DD-r2SCANH run on CaMgTl₂BrCl₅ [P1], under an applied pressure of 4 GPa finished: calculated band gap = 5.40 eV
LAK run on InSnSb [P3m1], uniaxial strain ∥ [0001]: +1.5%, transverse dimensions constant finished: density of states within about 0.2 eV of the Fermi level = 0.358 states/eV per atom, mean Fermi velocity = 7.357 10⁵ m/s
PET-OMat-S (machine-learned potential) run on LaAu₄Sb [F4̄3m] finished: bulk modulus = 95 GPa
PBEsol run on Al₄PBiSb₂ [P4̄m2] finished: formation energy = -0.12 eV per atom
LDA run on LiLu2TaO6 [P21/c] finished: electron effective mass = 1.20 electron masses
PBEsol run on MgSbSeSI [C2/m] finished: volume = 25.4 Å³ per atom
r2SCAN run on hexagonal close-packed ruthenium metal, under uniaxial strain of +3% in the [0001] direction (remark: doubtful) finished: energy relative to the unstrained cell = 21.41 meV/atom
SevenNet-0 (machine-learned potential) run on In₄NPAs₂ [P3m1], +3% isotropic strain within the (101̄0) plane finished: lowest optical phonon at the zone centre (negative if imaginary) = 24.91 cm⁻¹
PBEsol run on Sn3Ge3Si2 [R3m] finished: volume = 26.2 Å³ per atom
PET-OMAD-S (machine-learned potential) run on ScAgHfS4 [Imma] finished: formation energy = -1.44 eV per atom
PBE0-1/3+SOC run on Mg₂SeTe [I4̄2d], +2.4% isotropic strain within the (001) plane finished: calculated band gap = 4.08 eV
rVV10 run on Zr3TiS8 [R-3m], at 8 GPa (remark: without LO-TO splitting) finished: highest zone-center phonon = 359 cm⁻¹
PBEsol run on Sr2Ir2GaGe [P4mm] finished: phonon-limited resistivity at 300 K = 35.1 μΩ cm
PBEsol run on In₃GaAlAs₅ [Cm] (remark: doubtful: the gap is so narrow that the bands may be crossed or inverted) finished: calculated smallest direct gap = 0.091 eV
PET-MAD-S 1.6 (machine-learned potential) run on InGa₂AlSb₄ [P3m1] finished: bulk modulus = 47 GPa
SevenNet-0 (machine-learned potential) run on TaZrC [P31m] finished: lowest optical phonon at the zone centre (negative if imaginary) = 78.38 cm⁻¹
HSE06 run on YbCd₂Sb₂ [P3̄m1] finished: formation energy = -0.56 eV per atom
N12 run on Mg₂Cd₄TeSSe₄ [C2/m], -1.5% isotropic strain within the (001) plane finished: volume = 21.8 Å³ per atom
HSE06 run on Sr2YSbO6 [C2/m] finished: volume = 14.0 Å³ per atom
r2SCAN run on Ga₂AlBP₄ [R3m], with the lattice vectors of Ga₂AlBAs₄ finished: mean distance to the nearest neighbour = 2.292 Å, mean distance from the P site to its first shell of neighbours = 2.368 Å
r2SCAN run on Ga₃Al₂As₅ [R3m] finished: density = 4.643 g/cm³, mean distance to the nearest neighbour = 2.454 Å, lattice constant a = 4.012 Å, lattice constant c = 49.10 Å, mean distance from the As site to its 4 nearest neighbours = 2.456 Å
N12-SX run on stannite silver zinc tin sulfide finished: volume = 23.0 Å³ per atom
r2SCAN+D4 run on Al₄AsSb₃ [Pmm2] finished: lowest optical phonon at the zone centre (negative if imaginary) = 65.71 cm⁻¹
r2SCAN+D4 run on Rb₃CdH₅ [I4/mcm] finished: volume = 20.9 Å³ per atom
PET-OMat-S (machine-learned potential) run on AuNi₂Sn [P4/mmm] (remark: without LO-TO splitting) finished: highest zone-center phonon = 207 cm⁻¹
HSE06 run on CrCuAl [P4/nmm] finished: calculated band gap = 0.00 eV
MACE-MPA-0 (machine-learned potential) run on Na2AgNbO4 [I-42m] finished: formation energy = -1.93 eV per atom
r2SCAN run on B2 ruthenium aluminide finished: lattice constant a = 2.982 Å, density = 8.017 g/cm³, mean distance to the nearest neighbour = 2.583 Å; vs measured: a = 2.992 Å (diffraction), density 7.87 g/cm³ (CsCl type (B2), theoretical density)
PET-OMat-S (machine-learned potential) run on Si₄As₇N [R3] (remark: without LO-TO splitting) finished: highest zone-center phonon = 472 cm⁻¹
vdW-DF-cx run on TaWMo₂P₄ [Pmm2] finished: density of states within about 0.2 eV of the Fermi level = 0.443 states/eV per atom
PBEsol run on CuPt-ordered InAlP₂, -3% biaxial strain in (0001), no Poisson relaxation (remark: without LO-TO splitting) finished: highest zone-center phonon = 444 cm⁻¹
r2SCAN run on strontium dialuminate (SrAl₄O₇) [C2/c], under uniaxial strain of +1% in the [010] direction finished: volume = 13.2 Å³ per atom; vs measured: unstrained SrAl4O7 (C2/c): volume 13.03 Å³/atom (diffraction)